First-principles data

- GdPaPt₂ (#11): r²SCAN mean atomic volume 22.7 A^3/atom
- CsRbSn₂O₃ (#166): r2SCAN+rVV10 mean atomic volume 24.2 A^3/atom
- manganese(III) oxyhydroxide (#4): r2SCAN+U+rVV10 mean atomic volume 8.3 A^3/atom; vs measured: MnO(OH) (Pnma): volume = 8.72 Å³/atom (diffraction)
- Ce₃BiO₄Cl₄ (#25): r2SCAN+U mean atomic volume 19.1 A^3/atom